First-principles data

r2SCAN gives TaNb2VIr4Ge4 in Pmm2 a net magnetic moment μ of 0.00 Bohr magnetons per atom.
HSEsol gives RhSiTe in P2_1/c a calculated band gap of 1.04 eV.
r2SCAN gives Hf4KN5 in R-3m a formation energy of -1.71 eV per atom.
r2SCANh gives 15R-ZnS an optical permittivity ε_opt of 5.15, a frequency of the softest optical mode at the Brillouin-zone center of 50 cm-1 and a highest Γ-point phonon frequency including LO–TO splitting of 348 cm-1. In the lab, ZnS (cubic, F-43m) shows an electronic permittivity of 5.1 (298 K).
G₀W₀@r2SCAN (with r2SCAN's spin-orbit coupling added) predicts that In2PtSe4 in I4/m has a calculated min. direct gap (G0W0, incl. SOC) of 2.61 eV and a calculated ΔEg (direct minus fundamental, SOC-corrected G0W0) of 0.25 eV.
r2SCAN+rVV10 predicts that CuSmAsO in P4/nmm has a smallest principal value of ħω_p of 1.10 eV, an intermediate principal plasma energy normalized to the largest of 1, a flat-surface solar absorptance of 59 %, a visible light transmittance of a film 10 nm thick of 62 %, a plasmonic FOM (−Re ε/Im ε) at 1064 nm of 3.22 and a reflectance at 1064 nm of 69 %.
r2SCAN predicts that VGa3O7 in R3m has a κL along a at room temperature (BTE, r2SCAN) of 4.24 W/m-K, a b-axis κl at room temperature obtained by solving the BTE with the r²SCAN functional of 4.24 W/m-K, a lattice thermal conductivity along the c axis at room temperature (BTE, r2SCAN) of 3.92 W/m-K, a phonon MFP at 50% of cumulative κL at room temperature from the Boltzmann transport equation with r2SCAN of 22.1 nm, an isotropic average of the lattice thermal conductivity tensor at room temperature without isotopic disorder (phonon Boltzmann equation, r2SCAN meta-GGA) of 4.15 W/m-K and a four-phonon contribution to the total scattering rate of heat-carrying phonons at room temperature (BTE, r2SCAN) of 29.8 %.
r2SCAN+rVV10 predicts that HgMo2Te2Se2 in P-3m1 has a formation energy of -0.41 eV per atom.
Boltzmann equation in r2SCAN+U predicts that SnWO4 in Pnna (temperature: 300) has a Tr(κph)/3 at room temperature from the phonon Boltzmann equation at the r2SCAN+U level of 1.91 W/m-K, a lattice thermal conductivity along the least conductive direction at room temperature (BTE, r2SCAN+U) of 1.72 W/m-K, a ratio of κph along the most conductive direction to that along the least conductive (300 K, Boltzmann equation, r²SCAN+U) of 1.23, a r2SCAN+U BTE mode-averaged phonon linewidth normalized by frequency at room temperature of 6.46 % and a κC/(κP + κC) at room temperature (r2SCAN+U phonon BTE) of 30.07 %.
r2SCAN gives WAl2C2O in R3m a mass density of 6.96 g/cm³, a decomposition energy (negative if stable) of 535 meV atom⁻¹, a cohesive energy of the solid of 6.07 eV per atom and a density of states at the Fermi level of 0.27 per eV per atom.
r2SCAN predicts that ReLi4O5 in I4/m has a volume per atom of 8.6 Å3/atom.
r2SCAN+D4, with independent particles predicts that Ta3Si2N6 in R-3m has a thin-film extinction coefficient (k) at λ = 248 nm of 1.10 and a film refractive index at 248 nm of 2.43.
r2SCAN predicts that AlCsSeS in Cc (temperature: 300) has a phonon thermal conductivity κph in the direction where it is highest, from the Boltzmann equation with r2SCAN at room temperature of 2.15 W/m-K, an isotropic average of the lattice thermal conductivity tensor at room temperature without isotopic disorder (phonon Boltzmann equation, r2SCAN meta-GGA) of 0.96 W/m-K, a four-phonon contribution to the total scattering rate of heat-carrying phonons at room temperature (BTE, r2SCAN) of 20.0 %, a phonon MFP at 50% of cumulative κL at room temperature from the Boltzmann transport equation with r2SCAN of 3.6 nm, a κL along a at room temperature (BTE, r2SCAN) of 0.66 W/m-K and a b-axis κl at room temperature obtained by solving the BTE with the r²SCAN functional of 0.32 W/m-K.
r2SCAN+rVV10 gives the (211) face of AlCa2GeO6 in Fm-3m a workfunction of 7.21 eV.
linear response in r2SCAN gives Ti5O9 in C2/m (spin-orbit: if heavy) an electron-phonon coupling parameter λel-ph of 0.59.
PBEsol with the coupling to phonons gives Ti2Nb3B2 in Pmmn a Sommerfeld coefficient of 26.26 mJ/(mol K²).
r2SCAN's bands fitted to HSE06's (with spin-orbit coupling) gives CuHgZnInTe4 in I-4 (temperature: 900, bands: hse06, carriers: holes, doping: 19) an electronic band gap used (HSE06 hybrid functional, spin-orbit effects included) of 0.75 eV.
r2SCANh predicts that GaSiCN in R3m has a net magnetic moment μ of 0.00 Bohr magnetons per atom.
r2SCAN predicts that ZnNa4O3 in Cc has a net magnetic moment μ of 0.00 Bohr magnetons per atom.
r2SCAN gives the (100) face of spinel Co2MgO4 (without spin polarization) a surface energy γ of 1.59 J m⁻².
HSE06 gives MoO3-II in P21/m a calculated Eg^dir of 4.26 eV. In the lab, MoO3 (orthorhombic alpha-MoO3, Pnma) shows a smallest direct gap of 3.2 eV (nanostructure, diffuse reflectance spectroscopy).
r2SCAN+rVV10 predicts that B3N3H6 in P43212 has a bulk modulus B0 of 10 GPa.
HSE06+D3 predicts that SnMgK2 in P6_3/mmc has a volume per atom of 33.3 Å3/atom.
r2SCAN gives HgCuAgSiTe4 in I-4 (temperature: 300) a phonon thermal conductivity κph in the direction where it is highest, from the Boltzmann equation with r2SCAN at room temperature of 0.96 W/m-K, an isotropic average of the lattice thermal conductivity tensor at room temperature without isotopic disorder (phonon Boltzmann equation, r2SCAN meta-GGA) of 0.96 W/m-K, a four-phonon contribution to the total scattering rate of heat-carrying phonons at room temperature (BTE, r2SCAN) of 24.1 %, a phonon MFP at 50% of cumulative κL at room temperature from the Boltzmann transport equation with r2SCAN of 77.3 nm, a κL along a at room temperature (BTE, r2SCAN) of 0.95 W/m-K and a b-axis κl at room temperature obtained by solving the BTE with the r²SCAN functional of 0.95 W/m-K.